First-principles data

* TaMoN [R3m, no. 160]: GGA-PBE lowest optical phonon at the zone centre (negative if imaginary) 97.12 cm⁻¹
* In₂GaP₃ [P3m1, no. 156], +2% equibiaxial strain in (0001), other strain components zero: GFN1-xTB (tight binding) energy relative to the unstrained cell 9.398 meV/atom, mean in-plane stress, positive in tension 2.894 GPa
* TaMoSe4, sheet: DFT-LDA work function 5.67 eV
* Zn₃S₂Se [P3m1, no. 156], +3.6% equibiaxial strain in (0001), other strain components zero: MACE-MPA-0 (machine-learned potential) energy relative to the unstrained cell 24.22 meV/atom, mean in-plane stress, positive in tension 4.608 GPa
* MgSnN₂ [R3m, no. 160], (112̄0) biaxial strain, ε = +3%: PET-MAD-S 1.6 (machine-learned potential) lowest optical phonon at the zone centre (negative if imaginary) 135.2 cm⁻¹
* Au₅Pd₃Sn₈ [P3̄m1, no. 164]: r2SCAN meta-GGA density of states within about 0.4 eV of the Fermi level 0.347 states/eV per atom
* WMo₂N₃ [P3̄m1, no. 164], uniaxially strained by -1% along [11̄00]: GGA-PBEsol mean transverse strain 0.249 %
* Cd₂MnSiO₆ [Fm3̄m, no. 225]: r2SCAN meta-GGA (remark: not the ground state; doubtful: it includes the strain energy of another functional's geometry) formation energy -1.80 eV per atom
* Cr₂HfCN₂ [I4/mmm, no. 139], lattice fixed to that of Ti₂HfCN₂: GGA-PBE magnetic moment 0.92 μB per atom
* RePt3S6Se2 [P2/m]: r2SCAN+rVV10 calculated band gap 0.00 eV
* Ge₄TiSnO₈ [P2/m, no. 10]: GGA-PBE (remark: doubtful) electron effective mass 1.20 electron masses
* TaNbP₂ [Imm2, no. 44], uniaxially strained by +4.5% along [010]: r2SCAN meta-GGA longest distance from P to its first shell of neighbours 2.566 Å, mean transverse strain -1.373 %
* SrCuOS [Pm], -1% uniaxial strain along [100]: DFT-LDA volume 16.7 Å³ per atom
* MgHgZnTe₃ [Imm2, no. 44], uniaxially strained by -2% along [010]: DFT-LDA electron effective mass 0.06 electron masses
* In₄PAs₃ [R3m, no. 160]: PET-OMat-S+D3(BJ) (machine-learned potential) lowest optical phonon at the zone centre (negative if imaginary) 34.39 cm⁻¹
* CaF₂ [P4₂/mnm, no. 136]: GGA-PBEsol calculated band gap 6.83 eV; vs experimental value: CaF2 (Fm-3m): band gap 12.5 eV
* In₄Se₃S [P3m1, no. 156], (0001) biaxial strain, ε = +2%: PBE+D3(BJ) energy relative to the unstrained cell 4.590 meV/atom, mean in-plane stress, positive in tension 1.413 GPa
* LiCaHfNbO₆ [F4̄3m, no. 216]: GGA-PBEsol formation energy -2.92 eV per atom
* Rb₂CaH₄ [I4/mmm, no. 139], (110) biaxial strain, ε = -1%: GGA-PBEsol lowest optical phonon at the zone centre (negative if imaginary) 57.74 cm⁻¹
* CuGaSSe [Cc, no. 9], (001) biaxial strain, ε = -0.75%: HSE06+D3(BJ)-ATM calculated band gap 1.56 eV; vs experimental value: unstrained CuGaSSe (I-42d): band gap 2.08 eV (experimental value quoted from Samanta)
* In₂GaAlS₆ [P6̄m2, no. 187], 1 GPa: GLLB-SC hole mass (harmonic mean over directions) 1.169 m_e
* CrB-type CaSi: PBE+D3(BJ) (remark: doubtful) mean Fermi velocity 3.744 10⁵ m/s
* WPI [P-6m2]: rev-vdW-DF2 volume 20.4 Å³ per atom
* zinc-blende GaSb [F-43m]: revPBE+D3(BJ) calculated band gap 0.23 eV; vs experimental value: band gap 0.7 eV (zincblende, 300 K)
* ZrTiAs₂ [P6̄m2, no. 187], P6̄m2 site ordering, fraction of unlike pairs = 27%: LAK density of states within about 0.4 eV of the Fermi level 0.395 states/eV per atom
* hexagonal close-packed Pt: rev-vdW-DF2 density of states within about 0.2 eV of the Fermi level 1.914 states/eV per atom, mean Fermi velocity 3.704 10⁵ m/s
* TiSi [Cmmm]: PET-MAD-S 1.6 (machine-learned potential) bulk modulus 133 GPa
* YAl3In2N6 [P3m1]: GGA-PBEsol hole mass (harmonic mean over directions) 0.634 m_e
* ScNbO₄ [P4̄m2, no. 115]: GGA-PBE hole mass (harmonic mean over directions) 1.402 m_e
* 4H-SnS₂, (0001) biaxial strain, ε = -1.6%: CHGNet 0.3.0+D3(BJ) (machine-learned potential) volume 22.3 Å³ per atom
* TiSiO₄ [P6̄m2, no. 187]: GGA-PBEsol calculated smallest direct gap 3.853 eV
* HfTiNbN₃ [I4mm, no. 107], ε = +1% along [110], all other strain components zero: GGA-PBE density of states within about 0.2 eV of the Fermi level 0.387 states/eV per atom